First-principles data

Within DFT (PBEsol), orthorhombic lead hafnate [Pbam] is found to have a formation enthalpy of -2.57 eV atom⁻¹.

Within BLYP, cubic gadolinia is found to have a site-resolved spin magnetic moment of Gd of 6.80 μ_B.

Within r²SCANh, defect chalcopyrite HgIn2Te4 [I-4] (on the r2SCAN+rVV10 structure) is found to have a calculated minimum direct band gap of 1.43 eV. When it is measured, the band gap is 0.86 eV (defect chalcopyrite, 298 K, structure assignment uncertain).

thorium monosulfide (ThS) [Fm-3m] was studied in MS2, where its lattice parameter a equals 5.677 Å. When it is measured, a = 5.685 Å (NaCl type, 298 K).

Within BLYP, iron disilicide (FeSi2) [Cmce] is found to have a lattice parameter a of 10.082 Å, a unit cell dimension b of 7.849 Å and a unit-cell edge length c of 7.931 Å. As measured, FeSi2 (Cmce) has a = 9.877, b = 7.8, c = 7.832 Å (300 K, neutron powder diffraction, on the paper's own axes).

Within PBE+D3, ordered scheelite-type bismuth iron molybdate (remark: D3 may have made this false) is found to have an average volume per atom of 13.9 Å3/atom.

α-manganese arsenide [P6_3/mmc] was studied in RPBE, where its site-resolved spin magnetic moment of Mn equals 3.21 μ_B and its site-resolved spin magnetic moment of As equals 0.13 μ_B. Experiment gives it an ordered moment of 3.4 μB (NiAs type, for Mn) and an ordered moment of 0.23 μB (NiAs type, for As, induced, antiparallel to Mn moment, neutron diffraction).

Within PBE0, L21 Ru2HfSn is found to have a lattice parameter a of 6.386 Å.

Within optB86b-vdW, L21 Ni2HfGa is found to have a lattice parameter a of 6.037 Å. In experiments on it, a = 6.045 Å (diffraction).

scheelite-type calcium molybdate [I4_1/a] was studied in DFT (LDA), where its NAC-corrected ω_max at Γ equals 915 cm-1.

C15 YFe2 [Fd-3m] was studied in vdW-DF2, where its net spin moment equals 1.09 μ_B/atom. Experiment gives it a saturation moment per atom of 0.967 μB (0 K).

Within LAK, Cs2ZnSn3Se8 [P212121] is found to have an average volume per atom of 35.2 Å3/atom. In experiments on it, the volume is 32.44 Å³/atom (293 K, diffraction).

Within r²SCANh, ZnSc2S4 thiospinel (structure from r2SCAN relaxation) is found to have a calculated minimum direct band gap of 1.55 eV. In experiments on it, the optical gap is 2.1 eV (spinel, optical absorption).

Within hybrid DFT (HSE06), K2Mn(SO4)2·2H2O [P-1] is found to have an average volume per atom of 12.2 Å3/atom. When it is measured, the volume is 11.94 Å³/atom (diffraction).

γ-cuprous bromide [F-43m] was studied in BLYP, where its zone-center TO phonon frequency equals 93.7 cm-1. Experimentally, CuBr (F-43m) has a zone-centre TO phonon of 135 cm⁻¹ (zincblende, 40 K).

Within BLYP, orthorhombic YFeO3 [Pnma] (remark: in its own antiferromagnetic order) is found to have a net spin moment of 0.00 μ_B/atom.

Within optB86b-vdW, HoAu2 [I4/mmm] is found to have an average volume per atom of 20.3 Å3/atom. Measurements on it find a volume of 20.15 Å³/atom (diffraction).

Ba3MgNb2O9 [P-3m1] was studied in DFT (LDA), where its lattice parameter a equals 5.696 Å and its unit-cell edge length c equals 6.992 Å. Experimentally, it has a = 5.776, c = 7.089 Å (perovskite, ceramic).

Within r²SCAN0, hcp Gd [P63/mmc] is found to have a C33 of 74.8 GPa, a C44 of 22.4 GPa and a C66 of 33.9 GPa. Measurements on it find a C33 of 71.91 GPa (hexagonal, single crystal, 298 K) and a C44 of 20.8 GPa (single crystal).

Within vdW-DF2, CeNiC2 [Amm2] is found to have a net spin moment of 0.27 μ_B/atom.

Within B3LYP, EuIr2Si2 [I4/mmm] is found to have a formation enthalpy of -0.99 eV atom⁻¹.

Within r²SCAN+D3, bismuth niobate (BiNbO4) [Pnna] is found to have a formation enthalpy of -2.32 eV atom⁻¹.

hexagonal lanthanum oxysulfide was studied in r²SCAN0, where its average volume per atom equals 19.7 Å3/atom. Measurements on La2O2S (P-3m1) find a volume of 19.70 Å³/atom (diffraction).

antifluorite Mg2Sn [Fm-3m] was studied in r²SCAN+D4, where its average volume per atom equals 25.5 Å3/atom. Measurements on it find a volume of 25.73 Å³/atom (diffraction).

Within HISS, Na2In2GeS6 [Cc] (cell and ions relaxed in r2SCAN+rVV10) is found to have a calculated minimum direct band gap of 3.87 eV. Experimentally, it has a band gap of 3.17 eV (powder, 298 K, UV-vis diffuse reflectance).

Within G0W0 from PBE, magnesium silicide (Mg2Si) [Fm-3m] (structure from r2SCAN relaxation) is found to have a calculated E_g of 0.62 eV. Experimentally, it has a band gap of 0.77 eV (cubic).

zinc-blende indium(III) phosphide [F-43m] (cell and ions relaxed in r2SCAN+rVV10) was studied in r²SCAN+rVV10 with independent particles and HSE06's gap (remark: at long wavelengths), where its refractive index n equals 3.02 and its linear birefringence equals 0.000. When it is measured, the refractive index is 3.45 (at the band-gap energy).

alpha-gadolinium dicarbide was studied in r²SCAN+D3, where its average volume per atom equals 14.3 Å3/atom.

Within HSEsol, wurtzite AlN [P63mc] (remark: without LO-TO splitting) is found to have a maximum zone-center phonon frequency (no LO-TO splitting) of 751 cm-1. Experimentally, AlN (F-43m) has a highest zone-centre phonon of 646 cm⁻¹ (film, infrared spectroscopic ellipsometry).

Within HSE06, corrected for spin-orbit coupling, thorium oxyselenide (ThOSe) [P4/nmm] is found to have a calculated E_g of 1.29 eV. When it is measured, the band gap is 1.65 eV (single crystal, single-crystal optical absorption).

Within r²SCAN+rVV10, Tm2CdS4 [Fd-3m] is found to have a lattice parameter a of 11.067 Å. As measured, it has a = 11.1 Å (spinel).

CoPt3 [Pm-3m] was studied in BEEF-vdW, where its average volume per atom equals 15.0 Å3/atom. As measured, it has a volume of 14.06 Å³/atom (diffraction).